Formula  Symmetry  System  Method  Remark  Result  experiment
In2PtBi2  C2/c  +3.6% biaxial strain in the (001) plane, other dimensions held  DFT-PBEsol  -  calculated band gap 0.0 eV  -
Sn2S2SeTe  #156  (0001) in-plane biaxial strain of +1%  PBE+D3(BJ)  -  density of states within about 0.2 eV of the Fermi level 0.232 states/eV per atom; energy relative to the unstrained cell 1.500 meV/atom; mean in-plane stress, positive in tension 1.020 GPa  -
Cd2PbSSe2  #119  -  DFT (LDA)  doubtful  hole mass (harmonic mean over directions) 1.045 m_e  -
Hf2N  P42/mnm  +3% uniaxial strain along [001]  WC  -  density of states within about 0.2 eV of the Fermi level 0.450 states/eV per atom  -
PbMgSSe  #156  -  DFT-PBE  -  volume 31 Å³/atom  -
MgSc6HfO12 (magnesium scandium hafnium oxide)  #5  -  PW91  -  hole mass (harmonic mean over directions) 2.916 m_e  -
ordered Na0.8Li0.2F  #166  under uniaxial strain of -0.5% in the [0001] direction  DFT-PBEsol  -  energy relative to the unstrained cell 0.077 meV/atom; uniaxial stress, positive in tension -0.386 GPa  -
ferroelectric LiNbO3  R3c  -1% uniaxial strain along [11-20]  DFT-PBEsol  -  hole mass (harmonic mean over directions) 1.828 m_e; energy relative to the unstrained cell 0.597 meV/atom; uniaxial stress, positive in tension -1.686 GPa  -
HgZn3S3Se  #156  -  DFT-r2SCAN  -  calculated smallest direct gap 0.605 eV  -
SnMoSe3Te  #156  -  rev-vdW-DF2  -  formation energy -0.3 eV/atom  -
LaIn2N3 (lanthanum indium nitride)  #164  -  DFT-PBEsol  -  volume 14 Å³/atom  -
SbBiSe2Te  #160  -  PBE+D3(BJ)  -  formation energy -0.3 eV/atom  -
Pt4Ga7Al  Amm2  -  DFT-PBEsol  -  density 10.35 g/cm³; mean distance to the nearest neighbour 2.557 Å; lattice constant a 4.219 Å; lattice constant b 8.320 Å; lattice constant c 11.85 Å; mean distance from the Pt site to its 8 nearest neighbours 2.565 Å  -
AlTaO4  Pbcn  -  WC  -  volume 10 Å³/atom  volume = 10.06 Å³/atom (diffraction)
Li2CuO2 (lithium copper oxide)  #15  -  DFT (LDA)  -  formation energy -1.5 eV/atom  Li2CuO2 (Immm): formation enthalpy = -780.6 kJ/mol (powder, 298 K, HCl solution calorimetry at room temperature)
ordered Sc0.5Al0.5N  #156  under uniaxial strain of +2.4% in the [11-20] direction  PET-OMAD-S+D3(BJ) (machine-learned potential)  -  energy relative to the unstrained cell 2.705 meV/atom; uniaxial stress, positive in tension 2.804 GPa  -
Ag2I3 (silver iodide)  #167  P = 2 GPa  PBE+D3(BJ)  -  density of states within about 0.2 eV of the Fermi level 1.041 states/eV per atom  -
Pb2SSe  P4/nmm  +0.75% biaxial strain in the (001) plane  DFT-PBEsol  doubtful: the gap is so narrow that the bands may be inverted  electron effective mass 0.11 m_e  -
L12 Pt3Pb  -  in the unit cell of Pt3Sn  SevenNet-l3i5 (machine-learned potential)  -  longitudinal speed of sound in a polycrystal 3.965 km/s; transverse speed of sound in a polycrystal 1.666 km/s; elastic Debye temperature 219.1 K  -
Ta4PI  #99  -  rev-vdW-DF2  -  density 12.39 g/cm³; lattice constant a 3.383 Å; lattice constant c 10.32 Å; mean distance from the Ta site to its first shell of neighbours 2.901 Å  -
Ag2Ta8O21 (silver tantalum oxide)  #12  -  SevenNet-l3i5 (machine-learned potential)  without LO-TO splitting  highest zone-center phonon 887 cm-1  -
ordered NiGe0.5Si0.5  #4  (001) in-plane biaxial strain of +1.2%  DFT (LDA)  -  density of states within about 0.2 eV of the Fermi level 0.367 states/eV per atom  -
Ni2B (nickel boride)  #140  (100) in-plane biaxial strain of +1%  DFT-PBE  -  volume 9 Å³/atom  unstrained Ni2B (I4/mcm): volume = 8.82 Å³/atom (diffraction)
Mo2S2SeTe  #156  -3% biaxial (0001) strain at constant perpendicular cell length  DFT-HSE06  -  calculated smallest direct gap 1.631 eV  -
Ti-Ir-Co-Al compound TiIrCoAl  #99  -  SevenNet-0 (machine-learned potential)  -  elastic constant C44 72.29 GPa; Poisson's ratio (Hill average) 0.388; longitudinal speed of sound in a polycrystal 5.280 km/s; transverse speed of sound in a polycrystal 2.257 km/s; elastic Debye temperature 319.5 K  -
Cu3Au-type MnNi3  -  (001) in-plane biaxial strain of -2.25%  DFT-PBE  -  volume 11 Å³/atom  unstrained MnNi3 (Pm-3m): volume = 11.60 Å³/atom (diffraction)
InF3 (indium fluoride)  #167  -  PBE+D3(BJ)  -  mean electronic relative permittivity 2.249; long-wavelength refractive index (mean over directions) 1.500; birefringence (extraordinary less ordinary index) 0.010  refractive index = 1.453 (at 589 nm)
cubic SrTiO3  #221  -  DFT-PBE  without LO-TO splitting  highest zone-center phonon 509 cm-1  highest zone-centre phonon = 544 cm⁻¹ (cubic perovskite, single crystal, 300 K, infrared ellipsometry)
orthorhombic MgSiN2  -  -  PBEsol+D3  -  electron effective mass 0.34 m_e  -
Zn3STe2  #21  (001) in-plane biaxial strain of +2.4%  DFT-PBEsol  -  electron effective mass 0.10 m_e  -
MgZnBi4O12 (magnesium zinc bismuth oxide)  #6  (001) in-plane biaxial strain of +1.6%  HSE03  -  calculated smallest direct gap 0.823 eV  -
bcc Fe  -  -  MACE-MPA-0 (machine-learned potential)  -  volume 12 Å³/atom  volume = 11.78 Å³/atom (diffraction)